compound	symmetry	measured	theory	remark	result
nickel carbonate (NiCO3)	R-3c, rhombohedral	ordered moment 1.9 μB (for Ni, at 4.5 K, by neutron diffraction, on a powder)	PBE+D3	D3 may have made this false	μ_spin(Ni) 1.54 μB
spinel nickel chromite	Fd-3m, cubic	NiCr2O4 (Fddd): ordered moment 1.83 μB (for Ni, 2 K, neutron powder diffraction), ordered moment 1.49 μB (for Cr, 2 K, neutron powder diffraction)	revPBE	-	μ_spin(Ni) 1.31 μB; μ_spin(Cr) 2.34 μB
pyrite-type NiS2	Pa-3	ordered moment 1.17 μB (for Ni)	r2SCAN	-	μ_spin(Ni) 1.31 μB
MgNi3C	Pm-3m, cubic	-	RPBE	-	μ_spin(Ni) 0.00 μB
1T-NiTe2	P-3m1	-	HSEsol	-	μ_spin(Ni) 0.53 μB
perovskite potassium nickel trifluoride	-	ordered moment 2.2 μB (perovskite, for Ni)	r2SCAN	-	μ_spin(Ni) 1.69 μB
cubic nickel oxide	-	ordered moment 2 μB (rock salt, for Ni)	revPBE+D3	D3 may have made this false	μ_spin(Ni) 1.38 μB
kagome-staircase nickel orthovanadate	-	ordered moment 2.28 μB (single crystal, for Ni, 0.1 K, single-crystal neutron diffraction)	r²SCAN+D3	-	μ_spin(Ni) 1.60 μB
γ-Ni31Si12	-	-	vdW-DF3-opt2	-	μ_spin(Ni) 0.00 μB
L21-Ni2TiAl	-	-	OFR2	-	μ_spin(Ni) 0.00 μB
cubic nickel diselenide	-	-	BLYP	-	μ_spin(Ni) 0.56 μB
double perovskite barium nickel tungstate	-	ordered moment 2.3 μB (perovskite, for Ni, neutron diffraction)	r²SCAN+D3	-	μ_spin(Ni) 1.68 μB
orthorhombic Ruddlesden–Popper La4310	Cmce, orthorhombic	-	r²SCAN+rVV10	-	μ_spin(Ni) 1.29 μB
Nd3Ni13B2	P6/mmm, hexagonal	-	PBE0	4f moments left out	μ_spin(Ni) 0.81 μB
nickel orthoborate kotoite	-	-	r²SCAN+D3	D3 may have made this false	μ_spin(Ni) 1.66 μB
C16 Zr2Ni	-	-	revPBE	-	μ_spin(Ni) 0.00 μB